rhombohedral ordered ScTe0.5S0.5 (R3m)
functional: DFT (r2SCAN)
average volume per atom: 21.2 A^3/atom

rhombohedral KCuCl2 (R-3m)
functional: PET-OMAD-S (machine-learned potential)
average volume per atom: 35.1 A^3/atom

orthorhombic Pb3CdTe4 (Cmmm)
functional: DFT (r2SCAN)
average volume per atom: 33.2 A^3/atom

cubic YB6 (Pm-3m)
functional: DFT (PBEsol)
average volume per atom: 9.7 A^3/atom

orthorhombic SnO (P212121)
functional: DFT (r2SCAN)
average volume per atom: 19.7 A^3/atom
experiment: SnO (P4/nmm): volume = 18.13 Å³/atom (296 K, diffraction)

Y5ScP2As3Sb (Cm)
functional: PET-OMat-S (machine-learned potential)
average volume per atom: 24.3 A^3/atom

zinc-blende CdSe (F-43m)
functional: DFT (r2SCAN)
average volume per atom: 28.8 A^3/atom
experiment: CdSe (P63mc): volume = 28.05 Å³/atom (diffraction)

triclinic ordered SiTe0.25S1.75 (P1)
functional: r2SCAN+D3(BJ)
average volume per atom: 26.1 A^3/atom